Task: estimate the r²SCAN+D3 result for rock-salt GdN.
Answer: net spin moment 3.5 μB per atom
In the lab, GdN (Fm-3m) shows a saturation moment per atom of 3.3 μB (0 K).

Task: estimate the PBE0 result for cubic Laves phase Co2Ta (remark: in its own antiferromagnetic order).
Answer: net spin moment 0.0 μB per atom

Task: estimate the r²SCAN+U result for spinel MnFe2O4 (space group Fd-3m).
Answer: net spin moment 0.7 μB per atom
In the lab, MnFe2O4 (Fd-3m) shows a saturation moment per atom of 0.657 μB (spinel, 0 K).

Task: estimate the LAK result for CoGe3La (space group I4mm).
Answer: net spin moment 0.0 μB per atom

Task: estimate the DFT (PBE) result for MoOCl2 (space group C2/m).
Answer: net spin moment 0.0 μB per atom

Q: What does vdW-DF-cx give for GdNi (space group Cmcm) (remark: in its own antiferromagnetic order)?
A: The net spin moment is 0.0 μB per atom.
Experiment gives GdNi (Cmcm) a net moment of 3.6 μB/atom.

Task: estimate the revPBE+D3 result for wolframite-type MnMoO4 (remark: D3 may have made this false; in its own antiferromagnetic order).
Answer: net spin moment 0.0 μB per atom

Task: estimate the DFT (PBEsol) result for ClOTi (space group Pmmn).
Answer: net spin moment 0.0 μB per atom

Q: What does BEEF-vdW give for Sm2Mn3Sb4S12 (space group C2/m) (remark: in its own antiferromagnetic order; 4f moments left out)?
A: The net spin moment is 0.0 μB per atom.

Q: What does DFT (PBEsol) give for chalcopyrite CuFeS2 (remark: in its own antiferromagnetic order)?
A: The net spin moment is 0.0 μB per atom.

Q: What does DFT (PBE) give for theta-Al13Fe4?
A: The net spin moment is 0.0 μB per atom.

Q: What does DFT (PBEsol) give for AsCeRh (space group Pnma)?
A: The net spin moment is 0.0 μB per atom.

Task: estimate the hybrid DFT (HSE06) result for mullite-type BiMn2O5 (remark: in its own antiferromagnetic order).
Answer: net spin moment 0.0 μB per atom

Task: estimate the r²SCAN+D3 result for zinc-blende MnS (remark: in its own antiferromagnetic order).
Answer: net spin moment 0.0 μB per atom

Task: estimate the revTPSS result for CeS (space group Fm-3m).
Answer: net spin moment 0.0 μB per atom

Task: estimate the B3LYP result for beta-FeO4S (remark: in its own antiferromagnetic order).
Answer: net spin moment 0.0 μB per atom

Q: What does r²SCAN+rVV10 give for EuO (space group Fm-3m)?
A: The net spin moment is 3.5 μB per atom.
In the lab, it shows a saturation moment per atom of 3.5 μB (cubic).

Task: estimate the BLYP result for roaldite (Fe4N).
Answer: net spin moment 2.0 μB per atom
Experiment gives Fe4N (Pm-3m) a saturation moment per atom of 1.8 μB (γ', 0 K).

Task: estimate the PBE0 result for IrZr (space group Pm-3m).
Answer: net spin moment 0.2 μB per atom

Q: What does DFT-LDA give for PbFeO(BO3) (space group Pnma) (remark: in its own antiferromagnetic order)?
A: The net spin moment is 0.0 μB per atom.

Q: What does HSEsol give for FeLa4Sb2Se10 (space group Pbcm) (remark: in its own antiferromagnetic order)?
A: The net spin moment is 0.0 μB per atom.

Q: What does HSE06+D3 give for La5Ge3 (space group P63/mcm)?
A: The net spin moment is 0.2 μB per atom.

Task: estimate the revPBE result for tetragonal KO2 (space group I4/mmm).
Answer: net spin moment 0.3 μB per atom

Q: What does optB86b-vdW give for C15 Cr2Zr?
A: The net spin moment is 0.0 μB per atom.